Q: What does r2SCAN give for Fe6Ge16Si3 in R-3m?
A: The bulk modulus is 88 GPa.

Q: What does r2SCAN give for tetragonal GeO2 (temperature: 300)?
A: The lattice thermal conductivity along c at 300 K by the Boltzmann equation in r2SCAN is 62.24 W/(m K).
Measurements on GeO2 (P42/mnm) find a thermal conductivity of 52.9 W/(m K) (film, 1100 nm, along c, 300 K, time-domain thermoreflectance).

Task: estimate the HSE06 result for BeTe2Zn in P-4m2 (temperature: 300).
Answer: lattice thermal conductivity in its best direction at 300 K by the Boltzmann equation in HSE06 21.63 W/(m K), mean lattice thermal conductivity with one isotope of each element at 300 K by the Boltzmann equation in HSE06 22.39 W/(m K), share of the heat-carrying phonons' scattering that is by four-phonon collisions at 300 K by the Boltzmann equation in HSE06 10.8 %, free path beyond which half of the heat is carried at 300 K by the Boltzmann equation in HSE06 114.1 nm, lattice thermal conductivity along a at 300 K by the Boltzmann equation in HSE06 21.63 W/(m K) and lattice thermal conductivity along b at 300 K by the Boltzmann equation in HSE06 21.63 W/(m K)

Q: What does r²SCAN+rVV10 give for In3S3Tl in Pnnm?
A: The energy of formation is -0.63 eV per atom.